According to rev-vdW-DF2, ordered Cs0.5K0.5C (Pnma) (remark: doubtful: it includes the strain energy of another functional's geometry) has a heat of formation of 0.3 eV atom⁻¹.
At the MS0 level, Nd1 Pb2 Pd1 (Cmcm) (remark: doubtful: it includes the strain energy of another functional's geometry) shows a heat of formation of -0.6 eV atom⁻¹.
According to SevenNet-l3i5+D3(BJ) (machine-learned potential), 9R-BaSiO3 has a heat of formation of -2.8 eV atom⁻¹. Experimentally, BaSiO3 (P212121) has a formation enthalpy of -1623.6 kJ/mol, or -3.3655 eV/atom (298 K).
At the r2SCAN+rVV10 level, Cl3 I1 Mo1 O1 (P1) shows a heat of formation of -1.2 eV atom⁻¹.
According to MACE-MPA-0 (machine-learned potential), Mo12 Pb3 Rh1 (Fm-3) has a heat of formation of 0.3 eV atom⁻¹.
At the AM05 level, Rb2TeBrCl3I2 (Cm) (remark: doubtful: it includes the strain energy of another functional's geometry) shows a heat of formation of -1.1 eV atom⁻¹.
At the DFT-HSE06 level, Lu1 Ni1 (Pnma) (remark: doubtful: it includes the strain energy of another functional's geometry) shows a heat of formation of -0.5 eV atom⁻¹. In the lab, it shows a formation enthalpy of -95 kJ/mol (give or take 0.023, by high-temperature direct synthesis calorimetry).
According to PET-OMAD-S (machine-learned potential), Al1 C2 Nb1 (R-3m) has a heat of formation of -0.1 eV atom⁻¹.
At the optB86b-vdW level, chalcopyrite CuInS2 (remark: doubtful: it includes the strain energy of another functional's geometry) shows a heat of formation of -0.6 eV atom⁻¹. Experiment gives it a formation enthalpy of -221.7 kJ/mol.
According to TPSS, Ag1 Pb2 S4 Y1 (P2/m) (remark: doubtful: it includes the strain energy of another functional's geometry) has a heat of formation of -0.9 eV atom⁻¹.
According to DFT-HSE06, Hf2 Ni1 Ta1 (P4/mmm) (remark: doubtful: it includes the strain energy of another functional's geometry) has a heat of formation of -0.1 eV atom⁻¹.
According to PET-OMAD-S (machine-learned potential), Ca1 Sr5 (P-62m) has a heat of formation of 0.0 eV atom⁻¹.
According to DFT-PBEsol, B1 Fe6 Ge2 (P-62m) has a heat of formation of -0.2 eV atom⁻¹.
At the r2SCAN+D3(BJ) level, a two-dimensional crystal of As1 O3 Sb1 (P2_1/c) (1 monolayer) shows a heat of formation of -1.3 eV atom⁻¹.
According to DFT-PBEsol, RuRhAlSi (F-43m) has a heat of formation of -0.8 eV atom⁻¹.
According to DFT-HSE06, Hf2 O8 Sn1 Zr1 (P-42m) has a heat of formation of -3.2 eV atom⁻¹.
At the SevenNet-0 (machine-learned potential) level, La2AgCu (Pmn21) (remark: doubtful: it relaxed to a cell whose proportions differ from the given one's by over 8%) shows a heat of formation of -0.2 eV atom⁻¹.
According to PET-OMAD-S (machine-learned potential), C6 Hf8 Nb1 (C2/m) has a heat of formation of -0.8 eV atom⁻¹.
According to rVV10, Ge1 O6 Pd2 (C2/m) has a heat of formation of -0.9 eV atom⁻¹.
According to DFT-PBEsol, Cr2 Hf1 N5 Zr2 (C2/m) has a heat of formation of -1.3 eV atom⁻¹.
At the MS1 level, ordered AgSe0.5S1.5 (Cc) (remark: doubtful: it includes the strain energy of another functional's geometry) shows a heat of formation of 0.1 eV atom⁻¹.
At the rSCAN level, As2 C3 Hf8 N3 (P-3m1) (remark: doubtful: it includes the strain energy of another functional's geometry) shows a heat of formation of -1.4 eV atom⁻¹.
At the PET-OMat-S (machine-learned potential) level, Ag2 Se3 Sn1 (Imm2) shows a heat of formation of -0.2 eV atom⁻¹.
At the r2SCAN+D3(BJ)+SOC level, As2 Ca1 (Pnma) (remark: doubtful: it includes the strain energy of another functional's geometry) shows a heat of formation of -0.9 eV atom⁻¹.